Calculated properties

[rVV10] C4N5S3 in #2, pressure: 4 GPa: DOS within ~0.4 eV of EF = 0.153 states/eV per atom
[DFT (r2SCAN)] Pd: average volume per atom = 15 Å3/atom; vs lab value: volume 14.75 Å³/atom (diffraction)
[OFR2] NbPtS2Se2 in #6, pressure: 3 GPa: calculated band gap = 0.0 eV
[HISS] YTaPb in #129, lattice parameters set to YTaGe values: DOS within ~0.2 eV of EF = 0.633 states/eV per atom